DFT results

Compound, Symmetry, Case, Functional, Remark, Atomic volume [Å³/atom], experiment
half-Heusler RuSbTa, -, -, DFT-LDA, -, 18.7, -
GaHTe, "P1, triclinic", -, r2SCAN+D3(BJ), -, 25.5, -
Ga4In2PSb5, P3m1, -2.4% biaxial strain in the (11-20) plane, MACE-MPA-0 (machine-learned potential), -, 29.4, -
NbPtS3Se, "Pm, monoclinic", -, r2SCAN+D3(BJ), -, 19.4, -
phosphorus trichloride, "P-1, triclinic", -, PET-OMAD-S+D3(BJ) (machine-learned potential), -, 25.5, -
SnTaV2, "Cmcm, orthorhombic", -, HSE06 hybrid DFT, -, 16.1, -
Cu3Se3TeV, "R3m, rhombohedral", -, HSE06 hybrid DFT, -, 23.6, -
AlCl6Ru, "R-3m, rhombohedral", +1% strain applied along the [0001] axis, rVV10, not the ground state, 30.3, -
zircon-type scandium orthophosphate, -, -, DFT (PBEsol), -, 10.4, volume = 10.50 Å³/atom (diffraction)
PtRu5, "P-62m, hexagonal", -, DFT (PBEsol), -, 13.6, -
GaB2P3, P3m1, -, PET-MAD-S 1.6 (machine-learned potential), -, 14.3, -
CNRuW3, "C2, monoclinic", -, r2SCAN meta-GGA, -, 12.2, -